Calculated properties

compound & symmetry & case & method & remark & volume [Å³ per atom] & experiment \\
\hline
Ni5Zn & P-62m & - & MACE-MPA-0 (machine-learned potential) & - & 11 & - \\
C10H2I2O2S2 & P21/c & 6 GPa & CHGNet 0.3.0+D3(BJ) (machine-learned potential) & - & 12 & C10H2I2O2S2 (P21/c) at ambient pressure: volume = 16.37 Å³/atom (93 K, diffraction) \\
CsAuSe2 & P4/mbm & at 0.5 GPa & r2SCAN meta-GGA & - & 32 & - \\
Sb3AsS3 & R-3m & - & r²SCAN+D3(BJ) & - & 25 & - \\
Bi2AgAu2Ni3 & Amm2 & - & PET-OMat-S (machine-learned potential) & - & 18 & - \\
Sn4PtIrCaSr & Amm2 & +1% biaxial strain parallel to (001) & DFT (PBEsol) & - & 23 & - \\
As2PTe3 & P-3m1 & - & rev-vdW-DF2 & - & 26 & - \\
Cu2ZnGeSTe3 & Amm2 & at 6 GPa & WC & - & 23 & - \\
Ni5Al4Ge & P4/mmm & - & MS-B86bl & - & 12 & - \\
Zr2SnS3Se3 & R3 & - & r²SCAN+D3(BJ) & - & 25 & - \\
MnPdRhFe & I-4m2 & 9 GPa & DFT (PBEsol) & - & 13 & - \\
Ni2CoGe & P4/mmm & - & MS-B86bl & - & 11 & - \\
InIrCa & Pnma & - & r²SCAN+rVV10 & - & 22 & - \\
MnTi2CrZr2 & Cmcm & - & HSE06 hybrid DFT & doubtful: it relaxed to a cell whose proportions differ from the given one's by over 8% & 17 & - \\
InYN2 & C2/m & - & SevenNet-0 (machine-learned potential) & - & 14 & - \\
ZnPb2Ge2O7 & P-421m & 3 GPa & DFT (PBEsol) & - & 15 & - \\
Cd3AuCa & I4mm & - & vdW-DF3-opt2 & - & 24 & - \\
Ca2Si3O8 & C2/m & - & DFT (PBEsol) & - & 10 & - \\
ScTaCo & P4/nbm & - & r²SCAN+rVV10 & - & 16 & - \\
WRh2MnO8 & Cmmm & -1.2% biaxial strain parallel to (100) & DFT (PBEsol) & - & 10 & - \\
KCd2Hg2Sb3 & R-3m & - & DFT (PBEsol) & - & 31 & - \\
SnCdNa2SSe3 & Cm & - & r2SCAN meta-GGA & - & 30 & - \\
ferberite (WFeO4) & P2/c & - & MACE-MPA-0 (machine-learned potential) & - & 12 & volume = 11.25 Å³/atom (diffraction) \\
C10Br8 & P21/c & - & PBEsol+D3(BJ) & - & 19 & C10Br8 (Pbcn): volume = 20.44 Å³/atom (100 K, diffraction) \\